r2SCAN gives barium gallium bismuth antimonide (Ba$_{6}$GaBiSb) (P-6) a volume of 43 Å³/atom.
SevenNet-0 (machine-learned potential) predicts that sodium lithium ruthenium oxide (Na$_{3}$Li$_{2}$RuO$_{4}$) (C2) has a volume of 13 Å³/atom.
HSE06 gives Nb2Ni3 (C2/m) a volume of 13 Å³/atom.
PBEsol predicts that sodium aluminum selenide (NaAlSe$_{2}$) (C2/m) has a volume of 30 Å³/atom. Experiment gives NaAlSe2 (C2/c) a volume of 24.88 Å³/atom (diffraction).